Computed values

compound, symmetry, observed, method, remark, volume per atom [A^3/atom]
AgCuAl, C2/m, -, EAM (force field), doubtful: it relaxed to a cell whose proportions differ from the given one's by over 8%, 15.4
SiSn, #119, -, LDA, -, 20.9
YInN2 (yttrium indium nitride), #11, -, PBEsol, -, 13.5
yttrium orthoniobate (YNbO4), #13, YNbO4 (C2/c): volume 12.22 Å³/atom (diffraction), PBEsol, -, 12.0